Computed values

L12 Fe₃Ga was studied in WC (remark: without LO-TO splitting), where its ω_max(Γ) equals 294 1/cm.
Within PBEsol, TiSiC2 (R3m) (+0.8% uniaxial strain along [0001]) (remark: without LO-TO splitting) is found to have an ω_max(Γ) of 744 1/cm.
Within PBE, Ca2SnO4 (Pbam) (remark: without LO-TO splitting) is found to have an ω_max(Γ) of 582 1/cm.
HfNbN₂ (hafnium niobium nitride) (P3m1, trigonal) was studied in MACE-MPA-0 (machine-learned potential) (remark: doubtful: it relaxed to a cell whose proportions differ from the given one's by over 8%; without LO-TO splitting), where its ω_max(Γ) equals 469 1/cm.
intermetallic MoCo₂ (Fd3̄m, cubic) was studied in EAM (force field) (remark: without LO-TO splitting), where its ω_max(Γ) equals 419 1/cm.
Al₂PAs (P4̄m2, tetragonal) (+5.4% shear strain between [100] and [001]) was studied in GFN1-xTB (tight binding) (remark: without LO-TO splitting), where its ω_max(Γ) equals 393 1/cm.
Within PBEsol, LiInS₂ (lithium indium sulfide) (Pmmm, orthorhombic) (remark: without LO-TO splitting) is found to have an ω_max(Γ) of 324 1/cm. Experiment gives LiInS2 (Pna21) a highest zone-centre phonon of 400 cm⁻¹ (at room temperature, by infrared reflectivity, on a single crystal).
Within PBE, GaBP₂ (P4̄m2, tetragonal) (remark: without LO-TO splitting) is found to have an ω_max(Γ) of 663 1/cm.
tetragonal BaTiO₃ (P4mm, tetragonal) (at 2 GPa) was studied in PET-OMAD-S (machine-learned potential) (remark: without LO-TO splitting), where its ω_max(Γ) equals 506 1/cm. In the lab, BaTiO3 (P4mm) at ambient pressure shows a highest zone-centre phonon of 515 cm⁻¹ (single crystal, Raman).
α-HfNBr (at 8 GPa) was studied in PBE+D3(BJ) (remark: without LO-TO splitting), where its ω_max(Γ) equals 723 1/cm.
Within PET-OMat-S (machine-learned potential), Pb₄SeS₃ (Pm3̄m, cubic) (+2.4% biaxial strain in the (001) plane) (remark: without LO-TO splitting) is found to have an ω_max(Γ) of 107 1/cm.
Within LDA, HfSSe (P3̄m1, trigonal) (at 2 GPa) (remark: without LO-TO splitting) is found to have an ω_max(Γ) of 331 1/cm.
Ni2HgSn (P-6m2) was studied in PET-OMat-S (machine-learned potential) (remark: without LO-TO splitting), where its ω_max(Γ) equals 250 1/cm.
Within MACE-MPA-0 (machine-learned potential), Sr3GaNbO7 (I4mm) (remark: without LO-TO splitting) is found to have an ω_max(Γ) of 716 1/cm.
Within PBE, hcp Ag (+1% uniaxial strain along [0001], other dimensions held) (remark: without LO-TO splitting) is found to have an ω_max(Γ) of 151 1/cm.
Within SevenNet-l3i5 (machine-learned potential), intermetallic NbMnFe₄ (P6̄m2, hexagonal) (remark: without LO-TO splitting) is found to have an ω_max(Γ) of 388 1/cm.
Within EAM (force field), intermetallic FeCoPd (P3m1, trigonal) (remark: without LO-TO splitting) is found to have an ω_max(Γ) of 260 1/cm.
Within MACE-MPA-0 (machine-learned potential), PdRu₃Si₄ (palladium ruthenium silicide) (Amm2, orthorhombic) (remark: without LO-TO splitting) is found to have an ω_max(Γ) of 358 1/cm.
Within PBEsol, zircon-type ScPO₄ (-0.75% uniaxial strain along [110]) (remark: without LO-TO splitting) is found to have an ω_max(Γ) of 1055 1/cm.
Within SevenNet-l3i5 (machine-learned potential), ScTaO₄ (scandium tantalum oxide) (P4̄m2, tetragonal) (remark: without LO-TO splitting) is found to have an ω_max(Γ) of 671 1/cm.
Within PET-OMat-S (machine-learned potential), CdBe₄Se₅ (cadmium beryllium selenide) (I4̄m2, tetragonal) (remark: without LO-TO splitting) is found to have an ω_max(Γ) of 568 1/cm.
Sr₂ZrSnO₆ (strontium zirconium tin oxide) (I4/m, tetragonal) was studied in rigid-ion Morse (force field) (remark: without LO-TO splitting), where its ω_max(Γ) equals 903 1/cm.
InGaAl₂S₆ (indium gallium aluminum sulfide) (R3, rhombohedral) was studied in MACE-MPA-0 (machine-learned potential) (remark: without LO-TO splitting), where its ω_max(Γ) equals 345 1/cm.
VCrN₂ (vanadium chromium nitride) (P6₃/mmc, hexagonal) was studied in PET-OMat-S (machine-learned potential) (remark: without LO-TO splitting), where its ω_max(Γ) equals 690 1/cm.